As measured, CuInSe2 (I-42d) has a volume of 24.26 Å³/atom (diffraction). Calculations on chalcopyrite CuInSe2 (space group I-42d) with DFT (LDA) yield a volume of 23.6 Å³/atom.